First-principles data

Within PET-OMat-S+D3(BJ) (machine-learned potential), Ba₄AsSe₂I in P2/m, monoclinic is found to have a volume of 38 Å³/atom.
Within GGA-PBEsol, ScInN₂ in P4/nmm, tetragonal is found to have a volume of 12 Å³/atom.
Within rev-vdW-DF2, Bi₂S₃ in R3̄c, rhombohedral (+1.6% uniaxial strain along [0001]) is found to have a volume of 29 Å³/atom. When unstrained Bi2S3 (Pnma) is measured, the volume is 25.35 Å³/atom (diffraction).
Within PET-MAD-S 1.6+D3(BJ) (machine-learned potential), Zn6Te5S in Cm is found to have a volume of 26 Å³/atom.
MnP-type NiSi in Pnma (+2.25% uniaxial strain along [010]) was studied in rev-vdW-DF2, where its volume equals 12 Å³/atom. In experiments on unstrained NiSi (Pnma), the volume is 12.10 Å³/atom (diffraction).
TiAgCu₄ in F4̄3m, cubic was studied in r²SCAN, where its volume equals 13 Å³/atom.
Ti₂Ge in I4/mmm, tetragonal was studied in GGA-PBEsol, where its volume equals 15 Å³/atom.
Within r²SCAN, VNiSb in F-43m (at 2.5 GPa) is found to have a volume of 17 Å³/atom.
Be2Cd2SeTe3 in Amm2 was studied in r2SCAN+SOC, where its volume equals 27 Å³/atom.
SiF3 in Fm-3m was studied in SCAN+rVV10, where its volume equals 14 Å³/atom.
Within r²SCAN, B-Ta2O5 in C2/c (-1.5% biaxial strain in the (001) plane) is found to have a volume of 12 Å³/atom. In experiments on unstrained Ta2O5 (Pmmm), the volume is 12.73 Å³/atom (diffraction).
Within r2SCAN+D3(BJ)+SOC, SrRuZnH6 in R3m is found to have a volume of 11 Å³/atom.
CaMoO4 in Cmcm was studied in r²SCAN, where its volume equals 15 Å³/atom. Experimentally, CaMoO4 (I41/a) has a volume of 12.98 Å³/atom (diffraction).
Within r²SCAN, Sc₃Pd₂Cu in P4/mmm, tetragonal is found to have a volume of 18 Å³/atom.
Within GGA-PBEsol, AcHgO₆I in P312, trigonal is found to have a volume of 16 Å³/atom.
PdPtS₂ in Pmmm, orthorhombic was studied in PET-OMat-S (machine-learned potential), where its volume equals 19 Å³/atom.
Within GGA-PBEsol, Ti3Fe3Ir3InGa2 in Imm2 is found to have a volume of 14 Å³/atom.
Within r²SCAN, VCu3 in Pm-3m is found to have a volume of 13 Å³/atom.
TaTiNb4Si4 in P4/m was studied in HSE03, where its volume equals 16 Å³/atom.
WCo2Cu in I4/mmm was studied in r²SCAN, where its volume equals 12 Å³/atom.
Zn₅Se₂Te₃ in I4̄m2, tetragonal was studied in r²SCAN, where its volume equals 26 Å³/atom.
Within Vashishta (force field), 2H-SiC (-1.5% uniaxial strain along [0001]) is found to have a volume of 10 Å³/atom. As measured, unstrained SiC (P63mc) has a volume of 10.34 Å³/atom (diffraction).
Within r²SCAN, Ir5Tl in Cmmm is found to have a volume of 15 Å³/atom.
Within GGA-PBEsol, Sc₃InN₄ in P4/mmm, tetragonal (+1% uniaxial strain along [001]) is found to have a volume of 12 Å³/atom.
Within SCAN, AuPbBi in F4̄3m, cubic is found to have a volume of 28 Å³/atom.
Within r2SCAN+rVV10+SOC, Tl₂Ga₂Se₃Te in R3m, rhombohedral is found to have a volume of 29 Å³/atom.
BN in F-43m was studied in r2SCAN+D3(BJ), where its volume equals 6 Å³/atom. Experiment gives it a volume of 5.91 Å³/atom (diffraction).
GeSi₅ in Imm2, orthorhombic was studied in GGA-PBEsol, where its volume equals 20 Å³/atom.
Within HISS, Cd4SnSe5 in I4/mmm (-2% uniaxial strain along [110]) is found to have a volume of 23 Å³/atom.
Within GGA-PBEsol, Cs₂LiSbBr₆ in Fm3̄m, cubic is found to have a volume of 33 Å³/atom.
Within r2SCAN+D3(BJ), K₂Li₂SeTe in P4mm, tetragonal (+2.4% uniaxial strain along [110]) is found to have a volume of 27 Å³/atom.
Within PET-MAD-S 1.6 (machine-learned potential), zinc-blende ZnS (-1% uniaxial strain along [001]) is found to have a volume of 20 Å³/atom. Experiment gives unstrained ZnS (F-43m) a volume of 19.78 Å³/atom (diffraction).